WC predicts that TaCu3 (Pm-3m) has a density of electronic states g(E) within roughly 0.2 eV on either side of the Fermi level of 1.505 states/eV per atom and a mean Fermi speed of 2.394 10⁵ m/s. LDA gives Ag2Sb (Fm-3m) a K_0 of 87 GPa. r²SCAN+D3(BJ) predicts that ordered Ta0.5Nb1.5Se (P4mm) (-3% biaxial strain in the (001) plane) (remark: without LO-TO splitting) has a highest optical phonon frequency at Γ of 256 cm^-1. PET-OMat-S (machine-learned potential) gives CrSi2 (Fddd) (+2% biaxial strain in the (001) plane) a total energy per atom referenced to zero strain of 8.158 meV/atom and an average in-plane stress (tensile positive) of 5.352 GPa. r²SCAN gives Cu2ZnSiS2Se2 (Fmm2) (-3% biaxial strain in the (001) plane) a frequency of the lowest Γ-point optical mode (negative values denote imaginary frequencies) of 72.01 cm^-1. PBE0 predicts that ordered Sr0.5Ca0.5AlSiO4F (C2) (-1.5% biaxial strain in the (010) plane) has a calculated band-gap energy of 8.0 eV. HSE06 predicts that LiTa3O8 (Cm) has a calculated band-gap energy of 4.3 eV. PBEsol gives magnesium orthogermanate (Fddd) a longitudinal sound speed in the polycrystalline material of 6.924 km s⁻¹, a v_t (polycrystal) of 3.687 km s⁻¹ and a Debye characteristic temperature from elastic data of 549.6 K. When Mg2GeO4 (Pnma) is measured, the longitudinal speed of sound is 7.4 km/s (polycrystal, 98.3% dense, 293 K, ultrasonic). When Mg2GeO4 (olivine structure, Pnma) is measured, the transverse speed of sound is 4.22 km/s (polycrystal, bulk density 3.97 g/cm3). Stillinger-Weber (force field) gives Cd3ZnSTe3 (R3m) an average volume per atom of 30 Å3/atom. PBEsol predicts that fluorite-type strontium bromide has an average volume per atom of 33 Å3/atom. Experimentally, SrBr2 (P4/n) has a volume of 32.22 Å³/atom (diffraction). r²SCAN gives Hf3PbO8 (P-43m) (remark: without LO-TO splitting) a highest optical phonon frequency at Γ of 687 cm^-1. PBEsol gives silver metavanadate (R-3) a highest zone-center phonon frequency of the computed cell of 768.0 cm^-1. HSE06 predicts that AuCu2PS4 (I-42m) has a calculated band-gap energy of 1.9 eV. r²SCAN predicts that Rh3Al5 (P-6m2) has an intrinsic resistivity at 300 K of 12 μΩ-cm. HISS predicts that Be2Ta (P6/mmm) has a calculated band-gap energy of 0.0 eV. OFR2 gives CoCu2 (P-3m1) a net magnetization of 0.5 Bohr magnetons per atom.